Mg6TiO8 (space group Fm-3m, no. 225); mBJ (remark: doubtful); electron effective mass m* 4.73 m0
Pb4SSe2Te (space group P2/m, no. 10); HSE06; theoretical energy gap 0.6 eV
MgZn2As2 (space group P-3m1, no. 164), on the lattice of MgZn2P2; HSE06; theoretical energy gap 0.8 eV
YNi2Si2 (space group I4/mmm), +2% biaxial strain in the (110) plane, other dimensions held; PBEsol (remark: without LO-TO splitting); highest phonon wavenumber at q = 0 (without LO–TO splitting) 358 cm-1
BaMg2O3 (space group Immm, no. 71); r2SCAN; ΔH_f -2.9 eV atom⁻¹
AgMn2InTe4 (space group I-42m, no. 121), +1.5% biaxial strain in the (001) plane; HSE06; theoretical E_g^dir 2.000 eV; largest atomic spin magnetic moment 4.616 μ_B; E_strained − E_unstrained 1.839 meV/atom; mean biaxial stress (tension positive) 0.578 GPa
HfZr2Se3S3 (space group P1, no. 1); SCAN+rVV10; ΔH_f -1.7 eV atom⁻¹
Lu2BiPO8 (space group C2, no. 5); r2SCAN; V/N 12 Å3/atom
cuprite Cu2O, +3% biaxial strain in the (110) plane; r2SCAN; E_strained − E_unstrained 3.235 meV/atom; mean biaxial stress (tension positive) 1.520 GPa
TlCl (space group Cmcm, no. 63); LDA; V/N 28 Å3/atom [measured: TlCl (Pm-3m): volume = 29.68 Å³/atom (diffraction)]
SrPdCuGe2 (space group I-4m2, no. 119); SG4; V/N 19 Å3/atom
Ru3Al5 (space group P-6m2); r2SCAN (remark: doubtful); average DOS within approximately ±0.2 eV of the Fermi level 0.436 states/eV per atom
Mg2In3GaO8 (space group R-3m, no. 166), -1.2% biaxial strain in the (11-20) plane; r2SCAN; strain component in the direction normal to (11-20) 1.017 %
Na6Al2As3P (space group Cm); r2SCAN (remark: without LO-TO splitting); highest phonon wavenumber at q = 0 (without LO–TO splitting) 386 cm-1
Cs2Rb3KAt6 (space group Cm, no. 8); optB88-vdW; electron effective mass m* 0.28 m0
double perovskite Sr2AlTaO6, +1.2% uniaxial strain along [001]; GLLB-SC; theoretical energy gap 6.2 eV
WPt (space group Pmma, no. 51), on the lattice of VPt; HSE06; mean Fermi speed 6.536 10⁵ m/s
InGaAl2Sb4 (space group I-4, no. 82); HSE06; theoretical E_g^dir 1.278 eV; hole conductivity effective mass (directional harmonic mean) 0.143 m0
Cd2HgZnSe3S (space group Pmm2, no. 25), -1.2% biaxial strain in the (001) plane; LDA; V/N 25 Å3/atom
CaRhNiSi2 (space group I-4m2, no. 119), +2.4% uniaxial strain along [110]; r2SCAN; V/N 16 Å3/atom
Ir5Co3 (space group P4/mmm, no. 123); PBEsol; transverse wave speed c_T in a polycrystalline solid 3.275 km/s; Debye characteristic temperature from elastic data 464.0 K
Mg3BeS4 (space group R-3m, no. 166); LDA (remark: doubtful: it includes the strain energy of another functional's geometry); ΔH_f -1.3 eV atom⁻¹
Rb2HfCl6 (space group P-3m1, no. 164); r2SCAN (remark: doubtful); electron effective mass m* 1.94 m0
TiRu4 (space group I4/m, no. 87); r2SCAN; ΔH_f -0.1 eV atom⁻¹
cubic BAs (space group F-43m, no. 216); LDA; theoretical energy gap 1.1 eV [measured: band gap = 1.82 eV (cubic (zinc blende), single crystal, 300 K, UV-visible absorption)]
NaGaO2 (space group I-42d, no. 122), -3% biaxial strain in the (100) plane; r2SCAN; cell parameter along the c axis 7.438 Å; calculated density 4.198 g/cm³; mean NN distance 1.950 Å; minimum first-shell coordination distance d_min of Ga 1.835 Å; longest Ga–X distance (X = first-shell neighbor) 1.846 Å; strain component in the direction normal to (100) 2.164 % [measured: unstrained NaGaO2 (β-NaFeO2 type, Pna21): density = 3.91 g/cm³]
Mn5W (space group C2/m); r2SCAN (remark: doubtful: the cells may be in different spin or electronic states, so their differences needn't come from the stated change); magnetic moment 1.0 μB per atom
Au4Pb4Bi3Sb (space group P-43m, no. 215); PBEsol; incompressibility 69 GPa
LuTi2Ga4 (space group I4/mmm, no. 139), +3.6% uniaxial strain along [001]; PBEsol; V/N 17 Å3/atom
Cs2LiScCl6 (space group P-3m1, no. 164), on the lattice of Cs2LiAlCl6; PBEsol; lowest zone-center optical phonon frequency (negative if imaginary) 40.47 cm-1; average electronic part of the relative permittivity 3.145; directionally averaged long-wavelength refractive index 1.773; n_e − n_o 0.024
VSi (space group P2_13, no. 198); HSE12s; theoretical energy gap 0.0 eV
In3Ga5N8 (space group P3m1, no. 156); PET-OMat-S (machine-learned potential); V/N 13 Å3/atom